First-principles data

When K₂SiTe₄ (space group No. 2) is calculated with r²SCAN+rVV10, the ΔE vs. competing phases is 25 meV atom⁻¹.

When BrF₅Hg₃ (space group No. 8) is calculated with r²SCAN+D4, the volume is 16.8 Å3/atom.

We ran DFT-r2SCAN on B₂GeNa₂O₆ (space group No. 166) and found that its effective mass of electrons is 0.47 m₀.

We ran DFT-r2SCAN on B₂BaC₅ (space group No. 6) and found that its density is 3.39 g cm⁻³, its ΔE vs. competing phases is 16 meV atom⁻¹, its atomization energy per atom is 6.82 eV atom⁻¹ and its N(EF) is 0.02 per eV per atom.

We ran DFT-r2SCAN on KNa2As (space group Fm-3m) and found that its volume is 24.6 Å3/atom.

When TeI (space group P-3m1) is calculated with vdW-DF-cx, the volume is 37.9 Å3/atom. Measurements on TeI (P-1) find a volume of 38.41 Å³/atom (diffraction).

We ran HSE06 with spin-orbit coupling on As₃RbZn₄ (space group No. 123) and found that its Eg^dir − Eg (HSE06+SOC) is 0.00 eV and its valley splitting Δv of the valence band edge at the HSE06 level is 0.000 meV.

When Cu2CdSiS4 (space group Pmn21) is calculated with DFT-HSE06, the net magnetic moment μ is 0.00 μ_B/atom.

We ran DFT-PBEsol on AgHoSb₂ (space group No. 129) and found that its density is 9.25 g cm⁻³ and its N(EF) is 0.28 per eV per atom.

When ullmannite-type BiIrTe is calculated with DFT-HSE06, the computed Eg^dir is 1.24 eV.

We ran optB86b-vdW on HLiO₂Sn (space group No. 31) and found that its net magnetic moment μ is 0.00 μ_B/atom.

We ran r²SCAN+rVV10 on KVOF4 (space group P21/c) and found that its maximum n⁷p²/(ρv) for Brillouin scattering is 191.3 10⁻⁹ m² s/kg, its dn_avg/dP is 21.07 10⁻³ per GPa, its maximum stress-optic constant C is 3.98 per TPa and its maximum acousto-optic figure of merit M2 for longitudinal waves is 12.6 10⁻¹⁵ s³/kg.

When Ca2Pt2Sb (space group C2/c) is calculated with r²SCAN, for the best-conducting or the mean polarisation (remark: above a zero of ε1 at 3.10 eV that is too damped to count), the lowest plasmon excitation energy (polarization-averaged or polarized along the best-conducting direction) is 12.91 eV.

When magnesium sulphide (MgS) (space group No. 216) is calculated with DFT-r2SCAN, the max. k_t² is 2.1 %, the maximum longitudinal piezoelectric coefficient d33 is 5.4 pC/N, the highest longitudinal piezoelectric stress constant is 0.35 C m⁻², the largest thin-film transverse piezoelectric coefficient e31,f is 0.31 C m⁻², the highest longitudinal piezoelectric g constant is 93.0 mV m/N and the maximum energy harvesting figure of merit e31,f²/ε is 1.7 GPa.

We ran DFT-PBEsol on MgHfIr2 (space group Fm-3m) and found that its volume is 15.8 Å3/atom.

We ran DFT-r2SCAN on CsNaLi3Cl5 (space group Amm2) and found that its volume is 24.1 Å3/atom.

When Au₂CdLa₂ (space group No. 127) is calculated with DFT-r2SCAN, the density is 9.77 g cm⁻³, the ΔE vs. competing phases is -5 meV atom⁻¹, the atomization energy per atom is 3.96 eV atom⁻¹ and the N(EF) is 0.81 per eV per atom.

When Br₃H₃PtRb₂ (space group No. 157) is calculated with DFT-r2SCAN, the volume is 25.0 Å3/atom.

We ran DFT-PBEsol on Cu₄Na₃S₄ (space group No. 10) and found that its volume is 17.3 Å3/atom. In the lab, Cu4Na3S4 (Pbam) shows a volume of 17.96 Å³/atom (diffraction).

We ran DFT-r2SCAN on BaCl₆Hf (space group No. 148) and found that its formation energy per atom is -2.42 eV atom⁻¹.

We ran DFT-r2SCAN on Na2Ni3S4 (space group Fddd) and found that its ε_inf is 8.08, its min. optical phonon freq. is 36 cm^-1, its highest zone-centre phonon wavenumber with the longitudinal-optical (LO) correction is 388 cm^-1 and its vibrational frequency of sodium moving in phase with its own copies is 108 cm^-1.

When Ce₂LiN₃ (space group No. 71) is calculated with DFT-HSE06, the computed bandgap energy is 0.47 eV.

We ran DFT-r2SCAN on beryllium selenide (BeSe) (space group No. 225) and found that its volume is 14.9 Å3/atom.

When molybdenum diselenide (MoSe₂) (space group No. 160) is calculated with HSE06+D3, the net magnetic moment μ is 0.00 μ_B/atom.